{"formula": "BN", "case": "Si(N) center in a sheet, 1 in 16", "xc": "PBEsol", "remark": "doubtful", "CBM depth below vacuum [eV]": 4.56}
{"formula": "D019 Ti3Sn", "case": "(0001) slab, 4.7 Å film", "xc": "PBEsol", "near-Fermi-level density of states (DOS, window half-width ≈ 0.2 eV) [states/eV per atom]": 1.986}
{"formula": "W2Ag", "sg": "Fmmm", "xc": "EAM (force field)", "lowest q = 0 optical phonon frequency ν_opt (minus sign if imaginary) [cm^-1]": 54.18}
{"formula": "PdSn", "sg": "Pnma", "case": "(001) surface, 12.6 Å film", "xc": "r2SCAN", "near-Fermi-level density of states (DOS, window half-width ≈ 0.2 eV) [states/eV per atom]": 0.445}
{"formula": "AuGaGeTe3Se", "sg": "P1", "xc": "MACE-MPA-0 (machine-learned potential)", "GH [GPa]": 13.75, "Young's modulus (Voigt–Reuss–Hill average) [GPa]": 34.78, "highest zone-center phonon frequency of the computed cell [cm^-1]": 221.4, "mixing energy relative to AuGaGeSe4 and AuGaGeTe4 in the I-4 structure [meV per atom]": 0.639}
{"formula": "cubic AuMn", "sg": "Pm-3m, No. 221", "lab value": "AuMn (body-centred tetragonal, c/a < 1, P4/mmm): ordered moment = 4.2 μB (for Mn)", "xc": "PBEsol", "near-Fermi-level density of states (DOS, window half-width ≈ 0.4 eV) [states/eV per atom]": 0.579, "largest single-site spin moment (m_max) [Bohr magnetons]": 3.778}
{"formula": "monoclinic NbWSe4", "sg": "Cm, No. 8", "case": "two-dimensional crystal, 1 layer", "xc": "LDA", "remark": "doubtful: it includes the strain energy of another functional's geometry", "heat of formation [eV/atom]": -0.68}
{"formula": "BiTeCl", "sg": "P63mc", "case": "sheet, 1 layer", "lab value": "bulk BiTeCl (polar hexagonal layered, P63mc): band gap = 0.7 eV (optical spectroscopy)", "xc": "RPBE+D3", "theoretical minimum vertical band gap [eV]": 1.926}
{"formula": "In2AlGaSe4", "case": "sheet", "xc": "PBE", "highest zone-center phonon frequency of the computed cell [cm^-1]": 363.3, "alloy formation energy referenced to the corresponding InGaSe2 and InAlSe2 sheets [meV per atom]": -6.725}
{"formula": "bcc In", "case": "(001) slab, 9.5 Å film", "lab value": "In (I4/mmm): mean surface energy = 0.63 J/m² (generally measured just below melting point)", "xc": "PBE", "surface energy γ [J/m²]": 0.37}
{"formula": "trigonal Co2NiSi6", "sg": "P-3m1, No. 164", "case": "(10-10) slab, 13.1 Å film", "xc": "MACE-MPA-0 (machine-learned potential)", "surface energy γ [J/m²]": 1.64}
{"formula": "RuNiSi4", "sg": "P4/mmm", "case": "(101) surface, 9.6 Å film", "xc": "PBE", "work function φ [eV]": 4.96}